Benchmark for orthorhombic BaPbO3

### Volume
| source | value | notes |
|---|---|---|
| expt. | 15.44 Å³/atom | diffraction |
| HSEsol | 15.11 Å³/atom | calculated |
| AM05 | 15.86 Å³/atom | calculated |
| vdW-DF-cx | 15.93 Å³/atom | calculated |
| MACE-MPA-0 (machine-learned potential) | 16.42 Å³/atom | calculated |
| vdW-DF2 | 17.98 Å³/atom | calculated |
| r²SCAN+rVV10 | 15.6 Å³/atom | calculated |
| hybrid DFT (HSE06) | 15.55 Å³/atom | calculated |
| DFT (PBEsol) | 15.68 Å³/atom | calculated |
| DFT-LDA | 15.43 Å³/atom | calculated |
| r²SCAN0 | 15.26 Å³/atom | calculated |
| DFT (PBE) | 16.43 Å³/atom | calculated |
| MS2 | 15.9 Å³/atom | calculated |
| DFT (r2SCAN) | 15.79 Å³/atom | calculated |
| PET-OMAD-S (machine-learned potential) | 15.81 Å³/atom | calculated |